Calculated properties

Within r2SCAN meta-GGA, a neutral carbon interstitial (C_i) in Hf2ZrNbN4 [Cmmm] (pure-element reservoirs, 32-atom supercell) is found to have a formation energy of 6.55 eV.
Y4AsPSe3 [P-6m2] was studied in TPSS (remark: doubtful: the cell and its end members may not have kept one structure), where its energy of mixing from Y4As2Se3 and Y4P2Se3 in the P-6m2 structure equals -7.165 meV/atom.
Within DFT (PBE), the (001) In surface [Im-3m] (slab thickness = 13.3 Å) is found to have a work function of 3.78 eV. In the lab, In (phase not stated) shows a work function of 4.12 eV (polycrystal or average over low-index faces).
Within HSE03, a sheet of CrCo3S4Br4 is found to have a net magnetic moment of 0.25 μB/atom.
Within DFT (PBEsol), an ultrathin sheet of HfSnS2Te2 is found to have a density of states within about 0.4 eV of the Fermi level of 0.225 states/eV per atom.
The (110) surface of B2 FeRh [Pm-3m] (4.2 Å film) was studied in PET-OMat-S (machine-learned potential), where its surface energy equals 1.85 J/m2.
Within PBE+D3(BJ), an ultrathin sheet of ordered Sb2Se1.5Te1.5 [Pm] (1 monolayer) (remark: doubtful) is found to have an ionization energy of 5.42 eV.
AlBN2 [Cm] was studied in DFT (PBEsol), where its highest zone-centre vibration of the computed cell equals 974.7 cm⁻¹.
Within BLYP, ordered ZrSi0.5Ge0.5 [P2_1/m] is found to have a density of states within about 0.4 eV of the Fermi level of 0.337 states/eV per atom.
Within HSE06@PBE, the (11-20) surface of LiNbS3 [R3c] (6.3 Å film) is found to have a calculated smallest direct gap of 2.268 eV.
Within DFT (PBEsol), a (110) slab of SrTe (approx. thickness 9 Å, Zn instead of the outermost Sr) is found to have an electron affinity of 5.54 eV.
Within PBE0, tavorite FeSO4F [C2/c] (remark: not the ground state) is found to have a largest spin moment on one atom of 4.114 μB. Experiment gives FeSO4F (C2/c) an ordered moment of 4.32 μB (for Fe, at 2 K, by neutron diffraction).
Within DFT (PBEsol), cadmium on the indium site (Cd_In) in CuInSe2 [P3m1] (with 25% cadmium and +1% equibiaxial strain parallel to (0001) in the ordered crystal's frame) is found to have a lattice constant a of 4.108 Å, a lattice constant c of 6.706 Å, a mean distance from the doped site to its 4 nearest neighbours of 2.647 Å and a change in volume per atom of 0.379 %.
Au substituting for Co (site 2 of 2) in Co4NiSi10 [P-1] (1 in 8) was studied in SevenNet-0 (machine-learned potential), where its substitution energy equals 1.88 eV.
Within DFT (PBE), the (110) Ti2HgSn surface [Pmmm] (slab thickness = 4.8 Å) is found to have a density of states within about 0.2 eV of the Fermi level of 1.218 states/eV per atom.
Within DFT-LDA, the (001) Au4Cu surface [C2/m] (slab thickness = 17.5 Å) is found to have a density of states within about 0.2 eV of the Fermi level of 0.297 states/eV per atom.
Within PBE+D3(BJ), ZnIn2Te4 [I-42m] is found to have a mean electron effective mass of 0.08 m_e.
Cs2Na2SiO4 [P-1] was studied in MACE-MPA-0 (machine-learned potential), where its volume equals 19.4 Å³/atom.
Within DFT (PBEsol), a neutral vacancy on the nickel sublattice (V_Ni) in rutile-type NiF2 (supercell size: 24 atoms, chemical potential limit: F-rich) is found to have a formation energy of -2.37 eV.
The (11-20) surface of FePd [R-3m] (5.3 Å film) was studied in PET-OMat-S (machine-learned potential), where its surface energy equals 1.73 J/m2.
A (11-20) film of Ta2BP (about 8 Å thick (on the ordered crystal's own axes), with Ga for the outermost B) was studied in DFT (PBEsol), where its work function equals 4.82 eV.
InGaN2 [Cm] was studied in DFT-LDA (remark: doubtful: it includes the strain energy of another functional's geometry), where its formation energy equals -0.39 eV/atom.
Within AM05, the (11-20) Li3N-type Na3N surface (slab thickness = 8.9 Å) is found to have a surface energy of 0.35 J/m2.
Within PW91, the (010) BaSe2 surface [C2/c] (slab thickness = 12.0 Å) is found to have an electron affinity of 3.33 eV.